Calculated properties

CoP4V3 [Pm, No. 6] by PET-OMat-S (machine-learned potential) -> lowest optical phonon frequency at Γ (imaginary shown as negative) 155.3 1/cm
Bi2GeSe2Te2 [R-3m, No. 166] by BLYP -> DOS within ~0.2 eV of E_F 0.418 states/eV per atom
BaSrTe2 [P4/mmm] by vdW-DF-C09 -> K_0 40 GPa
Cd5Mg2Se7 [R3m, No. 160] by r2SCAN -> harmonic mean of the directional hole effective masses 0.384 mₑ
In2Si2O7 [C2/m], -3% biaxial strain in the (010) plane by AK13 -> m_e* 0.48 mₑ
AlAs4Ga4N [R3m, No. 160] by PBEsol -> DOS within ~0.2 eV of E_F 0.043 states/eV per atom
HgMg2S2Te [Cm, No. 8] by PBEsol (remark: doubtful) -> ε_s 11
Cu2GaAlS4 [I-4], +3% uniaxial strain along [110], other dimensions held by HSE06 -> m_e* 0.22 mₑ
Ti10Zn8InGa [I4/mmm] by PET-MAD-S 1.6 (machine-learned potential) -> K_0 104 GPa
AlIrMnNi [Pmmm, No. 47] by r2SCAN (remark: doubtful: it relaxed to a cell whose proportions differ from the given one's by over 8%) -> magnetic moment per atom 1.2 μB per atom
Cr2Ir [Cmcm, No. 63], (001) biaxial strain, ε = -1.5% by mBEEF (remark: doubtful: the average over energy may be far from the value at the Fermi level itself, and can even change the other way) -> DOS within ~0.2 eV of E_F 1.152 states/eV per atom
BrHgI [Cmc2_1, No. 36], under 2 GPa pressure by SG4 -> median of the optical transition energies 5.181 eV
LuOSn [P4/nmm, No. 129] by MACE-MPA-0 (machine-learned potential) -> mean atomic volume 19 Å3/atom
YbI2 [Pnnm] by PBEsol -> mean atomic volume 39 Å3/atom
AlAsInP [Pmm2, No. 25], under 3 GPa pressure by HSE06@PBE -> calculated direct gap E_g,dir 2.066 eV
Pd3V [Pm-3m, No. 221] by PBEsol -> mean atomic volume 14 Å3/atom [observed: Pd3V (I4/mmm): volume = 14.34 Å³/atom (diffraction)]
alpha-BaO8P2Zr [C2/m, No. 12] by PBEsol -> formation energy from the elements -2.9 eV atom⁻¹
Ti2Nb2CoAl7 [Imm2] by r2SCAN -> DOS within ~0.4 eV of E_F 0.507 states/eV per atom, spin polarisation near the Fermi level -8.47 %, maximum spin magnetic moment on a single atom 1.580 μ_B
AsGaIn3Sb3 [R3m, No. 160] by PBEsol -> lowest optical phonon frequency at Γ (imaginary shown as negative) 29.17 1/cm
AsO6SbU, nanosheet, +1% equibiaxial in-plane strain by PBEsol (remark: doubtful) -> electron affinity χ 4.2 eV
Ta3W [Immm, No. 71], applied [100]–[010] shear of +5.4% by LDA -> DOS within ~0.2 eV of E_F 0.889 states/eV per atom, mean carrier speed at the Fermi energy 5.228 10⁵ m/s, strain energy per atom 8.527 meV/atom, shearing stress 3.267 GPa
BaO6PbSn2 [R32, No. 155] by r2SCAN -> calculated electronic band gap 2.0 eV
C2H8Cl2N4Se2Zn [P-1, No. 2] by DD-RSH-CAM -> calculated direct gap E_g,dir 6.464 eV
Co4NbPt [F-43m, No. 216] by HSE06 (remark: doubtful) -> mean atomic volume 13 Å3/atom